DFT results

A sheet of GeSb2Te4 (space group R3m) (1 layer) was studied in DFT-LDA (remark: doubtful), where its electron affinity equals 5.04 eV. Within GGA-PBE, a slab model of the (110) surface of InP (about 8 Å thick, with As for the outermost P) is found to have an electron affinity of 3.81 eV. Within PET-MAD-S 1.6 (machine-learned potential), orthorhombic ordered Hf₀.₅Zr₀.₅Si₀.₅Ge₀.₅ (space group Pmn2₁, #31) is found to have a compression modulus of 128 GPa. Within GGA-PBE, the (101̄0) facet of hexagonal FeTe (space group P6₃/mmc, #194) (3.6 Å film) is found to have a workfunction of 4.51 eV. Experimentally, FeTe (P4/nmm) has a work function of 4.43 eV (film, 10 layers, (001) face, UPS). rhombohedral AgCuBr₂ (space group R3m, #160) was studied in GGA-PBE, where its lattice parameter a equals 4.189 angstrom, its cell parameter along the c axis equals 21.47 angstrom, its ρ equals 5.057 g/cc, its average nearest-neighbor distance equals 2.540 angstrom and its minimum atomic pair distance r_min equals 2.473 angstrom. Within LDA+U, monoclinic TiVO₄ (space group Pc, #7) is found to have a density of electronic states g(E) within roughly 0.4 eV on either side of the Fermi level of 0.262 states/eV per atom, a spin polarization near the Fermi level of 99.96 % and a maximum site-projected spin moment of 1.063 Bohr magnetons. Within r2SCAN meta-GGA, the (110) surface of zinc-blende AlAs (space group F-43m) (8.1 Å film) is found to have an ionization potential of 5.66 eV. As measured, AlAs (F-43m) has an ionisation energy of 6 eV. L12 PtAu₃ (space group Pm3̄m, #221) was studied in GGA-PBE, where its compression modulus equals 162 GPa. A 2D form of rhombohedral InGaSe₃ (space group R3m, #160) (1 layer) was studied in PBE+D4 (remark: doubtful), where its ionization potential equals 6.13 eV. Within HSE06 hybrid DFT, WNbVMoO10 (space group Pmm2) is found to have a net magnetization of 0.00 μB per atom. YSc2N3 (space group Immm) was studied in SevenNet-0 (machine-learned potential), where its atomic volume equals 12.6 Å^3/atom. A Ga-for-Li substitution in cubic LiCd (space group Fd3̄m, #227) (1 in 16) was studied in DFT-LDA, where its lattice parameter a equals 6.479 angstrom, its ⟨d⟩ from the doped site to its 8 NNs equals 2.782 angstrom and its relative change in volume per atom equals 0.116 %. The (11-20) surface of PdNiBi2 (space group P-3m1) (8.4 Å film) was studied in MACE-MPA-0 (machine-learned potential), where its γ_surf equals 0.67 J/m2. Within GGA-PBE, the (0 0 1) facet of tetragonal Fe₄Co (space group I4/mmm, #139) (14.3 Å film) is found to have a workfunction of 3.89 eV. Si2CGe (space group Pm) was studied in GGA-PBEsol, where its density of electronic states g(E) within roughly 0.4 eV on either side of the Fermi level equals 0.087 states/eV per atom. Neutral antisite Zr on the Hf sublattice in cubic ordered Hf₀.₂₅Zr₀.₇₅C (space group Pm3̄m, #221) (32-atom cell) was studied in r2SCAN meta-GGA, where its density of electronic states g(E) within roughly 0.4 eV on either side of the Fermi level equals 0.132 states/eV per atom.